Computed values

Au2BeInAl (No. 186) / r2SCAN meta-GGA / net spin moment: 0.00 Bohr magnetons per atom
ZrGeO4 (I41/a) / DFT (PBE) / D_calc: 5.86 g/cm³ / energy above the lowest-energy combination of other phases: -8 meV atom⁻¹ / cohesive energy of the solid: 6.25 eV/atom
AcCdInO4 (No. 14) / r2SCAN meta-GGA / mean atomic volume: 14.7 Å³ per atom
LuFe3Co2 (No. 191) / DFT (PBE) / site magnetic moment (max.): 2.48 Bohr magnetons / magnetisation μ0M: 1.38 T / spin polarization ratio at the Fermi energy (absolute value): 64 % / energy change from FM to the most stable non-FM ordering: 70 meV per magnetic atom
RbFe2Se2S (Cmcm) / r2SCAN+rVV10 / formation energy from the elements: -0.84 eV/atom
CoP (cobalt monophosphide) (No. 62) / r2SCAN meta-GGA / D_calc: 6.60 g/cm³ / cohesive energy of the solid: 4.56 eV/atom / D(EF): 0.308 per eV per atom; vs measured: density 6.24 g/cm³ (MnP type)
layered LiCoO2 (R-3m) / r2SCAN+U / rigidity modulus: 105 GPa / Young modulus: 260 GPa; vs measured: shear modulus 80 GPa (pulse-echo ultrasound), Young's modulus 191 GPa (nanoindentation)
Pd2GaSn (No. 11) / r2SCAN meta-GGA / net spin moment: 0.00 Bohr magnetons per atom
pyrite-type tin dioxide (No. 205) / r2SCANh / computed direct gap Eg^dir: 2.67 eV / D_calc: 7.63 g/cm³ / energy above the lowest-energy combination of other phases: 104 meV atom⁻¹; vs measured: SnO2 (cassiterite (rutile type), P42/mnm): density 6.8 g/cm³; SnO2 (rutile, P42/mnm): band gap 3.62 eV (298 K)
CsLiWO4 (I-4) / r2SCAN0 / formation energy from the elements: -2.38 eV/atom
Mn2V3O8 (C2/m) / r2SCAN+U / mean atomic volume: 11.0 Å³ per atom
TcMn6Ir6 (Pmmm) / r2SCAN meta-GGA / D_calc: 14.60 g/cm³ / energy above the lowest-energy combination of other phases: 68 meV atom⁻¹ / cohesive energy of the solid: 5.63 eV/atom / D(EF): 0.66 per eV per atom
Ca2PN3 (No. 64) / r2SCAN+rVV10 / formation energy from the elements: -1.40 eV/atom
Co2VGe (No. 225) / r2SCAN meta-GGA / D_calc: 8.55 g/cm³ / cohesive energy of the solid: 4.74 eV/atom / D(EF): 0.729 per eV per atom
TaO2F (tantalum dioxyfluoride) (No. 62) / r2SCAN+rVV10 / rigidity modulus: 54 GPa / Young modulus: 131 GPa
CaSn(BO3)2 (R-3) / evGW0 / computed Eg: 7.04 eV
SrHfO3 (strontium hafnate) (No. 62) / DFT (PBE) / formation energy from the elements: -3.33 eV/atom; vs measured: formation enthalpy -426.26 kcal/mol, or -3.6969 eV/atom (298 K)
CaBe5N4 (No. 82) / r2SCAN meta-GGA / formation energy from the elements: -1.14 eV/atom
Ni9ZnAs2 (No. 139) / r2SCAN meta-GGA (remark: the magnetic order is undecided) / net spin moment: 0.00 Bohr magnetons per atom
tetragonal V2O(PO4) / r2SCAN+U / computed Eg: 0.20 eV; vs measured: V2O(PO4) (C2/c): band gap 0.48 eV (thermal activation of resistivity)
Rb2MoSe4 (No. 62), compare: mixture / DFT (PBEsol) / PBEsol band gap: 0.85 eV
Zr2Te3Cl4 (No. 8) / r2SCAN+rVV10 / exfoliation energy: 16.8 meV/Å^2
K2MnF5 (P4/mmm) / r2SCAN+U+rVV10 / computed direct gap Eg^dir: 2.25 eV
half-Heusler ZrRhBi / r2SCAN with spin-orbit coupling / electronic band gap Eg at the r²SCAN+SOC level: 1.08 eV
VF2 (vanadium(II) fluoride) (No. 18) / r2SCAN+U+rVV10 / spin polarisation of the current along its most favourable direction: 0.0 % / largest altermagnetic band splitting: 0.00 eV / average altermagnetic (AM) splitting of opposite-spin bands: 0.000 eV / energy gain of the most stable altermagnetic configuration over the lowest non-altermagnetic one: -0.5 meV per magnetic atom
KCrVO6 (No. 4) / r2SCAN+U / formation energy from the elements: -2.02 eV/atom
Fe2AlO4 (No. 74) / r2SCAN+U / net spin moment: 0.00 Bohr magnetons per atom
NaLuS2 (R-3m) / r2SCAN+rVV10 / computed direct gap Eg^dir: 3.61 eV
MnPuF6 (No. 63) / r2SCAN+U / formation energy from the elements: -3.47 eV/atom
AgBeAlTe3 (No. 9) / HSE06 hybrid DFT / mean atomic volume: 27.6 Å³ per atom
ScIrIn (No. 62), nonmagnetic calculation / r2SCAN meta-GGA / D_calc: 10.06 g/cm³ / cohesive energy of the solid: 5.24 eV/atom / D(EF): 0.506 per eV per atom
K3TeF (No. 221) / HSE06 hybrid DFT / computed Eg: 3.48 eV